Computed values

PBE run on Mg4Zn3O7 (R3m), pressurized to 4 GPa finished: lattice constant a = 3.009 Å, lattice constant c = 51.50 Å, density = 5.001 g/cm³, mean distance to the nearest neighbour = 2.117 Å, shortest distance from O to its first shell of neighbours = 2.100 Å, longest distance from O to its first shell of neighbours = 2.153 Å
HSE06@PBE run on MgZnO2 (Cm) finished: calculated band gap = 3.69 eV [expt.: Mg0.5Zn0.5O (alloy): band gap 4.5 eV (film)]
RPBE run on TaHf2WO8 (Cmm2) (remark: doubtful: it includes the strain energy of another functional's geometry) finished: formation energy = -2.67 eV/atom
r2SCAN+rVV10 run on NaMgAs (P4/nmm), -1.5% biaxial strain in the (001) plane finished: volume = 22.1 Å³/atom [expt.: unstrained NaMgAs (P4/nmm): volume 23.26 Å³/atom (diffraction)]
r²SCAN run on HfTiSbP (P-6m2), ordered, space group P3m1, 5% unlike pairs finished: formation energy = -1.05 eV/atom
PBEsol run on MoV3Se8 (C2/m) finished: shortest distance from Se to its first shell of neighbours = 2.452 Å, longest distance from Se to its first shell of neighbours = 2.493 Å
PBEsol run on ZrSSe, isolated sheet, isotropic in-plane strain of +1.6% (remark: doubtful) finished: electron affinity = 5.09 eV
PBEsol run on W3NbGeSi7 (Imm2) finished: formation energy = -0.42 eV/atom